Q: What does PET-OMAD-S (machine-learned potential) give for monoclinic nickel diarsenide [C2/c] (uniaxially strained by +1% along [001])?
A: The lowest optical phonon at the zone centre (negative if imaginary) is 16.79 cm⁻¹.

Q: What does r2SCAN give for tetragonal SnIn5AgCu [P4mm]?
A: The volume is 23 Å³ per atom.

Q: What does LDA give for tetragonal SnSiC2 [P-4m2] (keeping the GeSiC2 lattice)?
A: The mean electron effective mass is 0.30 electron masses.

Task: estimate the HSEsol result for Mg2AsCl [R3m] (+1.5% uniaxial strain along [0001]).
Answer: computed band gap 0.5 eV

Task: estimate the PET-OMat-S (machine-learned potential) result for orthorhombic Ni3Lu2Si5 [Ibam] (uniaxially strained by +1% along [010]).
Answer: volume 15 Å³ per atom

Task: estimate the PBE result for high quartz (silicon dioxide) (biaxial ε_∥ = +0.8%, (11-20) plane).
Answer: mean electron effective mass 0.52 electron masses
Measurements on SiO2 (amorphous) find an electron mass of 0.5 m_e (film, tunnelling effective mass, thermally grown thin oxide, Fowler-Nordheim tunnelling).

Q: What does r2SCAN give for orthorhombic TiHf4C5 [Immm] (+1.6% biaxial strain parallel to (100), zero out-of-plane strain)?
A: The mean distance to the nearest neighbour is 2.297 Å, the shortest distance from Hf to its first shell of neighbours is 2.289 Å and the longest distance from Hf to its first shell of neighbours is 2.336 Å.

Task: estimate the PBEsol result for monoclinic Ni2Co5Fe7 [P2/m] (biaxial ε_∥ = -1%, (001) plane).
Answer: longest distance from Co to its first shell of neighbours 2.836 Å and strain normal to the (001) plane 1.277 %

Task: estimate the PBEsol result for AuAlTi2O6 [Pmm2] (at 10 GPa) (remark: doubtful).
Answer: longest distance from Al to its first shell of neighbours 1.837 Å

Q: What does PBEsol give for YSc2Al3N6 [C2/m] (-1% biaxial strain in the (001) plane)?
A: The volume is 10 Å³ per atom.

Q: What does PBE0 give for hexagonal InCd2ScO5 [P6_3/mmc]?
A: The computed smallest direct gap is 3.038 eV.

Task: estimate the LAK result for rhombohedral AlGa3TlP5 [R3m].
Answer: computed band gap 1.4 eV

Q: What does AM05 give for hexagonal Pd3Ti3GeSi2 [P-62m]?
A: The density of states within about 0.2 eV of the Fermi level is 0.539 states/eV per atom.

Task: estimate the PBEsol result for hexagonal Ru6MoW [P-6m2].
Answer: density of states within about 0.2 eV of the Fermi level 0.997 states/eV per atom

Q: What does CHGNet 0.3.0 (machine-learned potential) give for PdCoOSe [R3m] (+1.5% uniaxial strain along [0001])?
A: The energy relative to the unstrained cell is 0.129 meV/atom and the uniaxial stress, positive in tension is 0.524 GPa.

Q: What does PW91 give for half-Heusler yttrium platinum antimonide?
A: The volume is 24 Å³ per atom.
Experimentally, it has a volume of 23.05 Å³/atom (diffraction).

Q: What does r2SCAN give for RbScHf2O6 [Amm2]?
A: The longest distance from Hf to its first shell of neighbours is 2.173 Å.

Task: estimate the PBEsol result for rhombohedral SnSi4Ge5 [R3m] (uniaxially strained by +1.6% along [0001]).
Answer: volume 23 Å³ per atom

Q: What does PBE give for tetragonal NbScSr2O6 [P4/mmm] (remark: doubtful)?
A: The hole mass (harmonic mean over directions) is 0.784 m_e.

Task: estimate the rigid-ion Morse (force field) result for GeSiO4 [C2] (at 12 GPa).
Answer: volume 12 Å³ per atom

Task: estimate the PBEsol result for B2 barium sulphide.
Answer: computed band gap 1.3 eV
In experiments on BaS (rock salt, Fm-3m), the band gap is 3.8 eV.

Task: estimate the LAK result for Ti2SiGe [Pmmm].
Answer: formation energy -0.4 eV per atom

Task: estimate the r2SCAN result for tetragonal Cd4CCl4 [I4/mmm].
Answer: hole mass (harmonic mean over directions) 1.423 m_e

Task: estimate the PBEsol result for monoclinic WGePbO6 [P2] (at a pressure of 0.5 GPa).
Answer: mean electron effective mass 1.53 electron masses

Task: estimate the PBEsol result for tetragonal SnTiSr2O6 [P4/mbm].
Answer: density 5.831 g/cm³, mean distance to the nearest neighbour 2.101 Å, lattice constant a 5.576 Å and lattice constant c 8.021 Å

Q: What does LDA give for rock salt calcium monoselenide [Fm-3m] (remark: without LO-TO splitting)?
A: The highest zone-center phonon frequency is 191 cm⁻¹.
In experiments on it, the highest zone-centre phonon is 168 cm⁻¹ (single crystal, infrared reflection).

Q: What does PBE+U give for Ag5MnAsO6 [P-31c]?
A: The largest spin moment on one atom is 4.590 μB.

Q: What does rev-vdW-DF2 give for monoclinic BiMnTe3 [C2/m] (shear strain of +3% between the [001] and [010] directions)?
A: The largest spin moment on one atom is 2.919 μB, the energy relative to the unstrained cell is 0.037 meV/atom and the shear stress is 0.013 GPa.

Q: What does PBE+D3(BJ) give for monoclinic WTaS2Se2 [Pm]?
A: The volume is 19 Å³ per atom.

Task: estimate the PBEsol result for CoZnTe2 [R3m].
Answer: lattice constant a 4.138 Å, lattice constant c 20.27 Å, density 6.288 g/cm³ and mean distance to the nearest neighbour 2.504 Å

Task: estimate the PBEsol result for orthorhombic TeSe [Imma].
Answer: density 6.452 g/cm³, mean distance to the nearest neighbour 2.875 Å, lattice constant a 5.868 Å, lattice constant b 8.339 Å and lattice constant c 8.692 Å

Task: estimate the PBE result for a two-dimensional structure of Ga2TeSe (in-plane ε_xx = ε_yy = +1%).
Answer: mean distance to the nearest neighbour 2.547 Å, height between the outermost atoms 4.886 Å, shortest distance from Ga to its first shell of neighbours 2.478 Å and longest distance from Ga to its first shell of neighbours 2.671 Å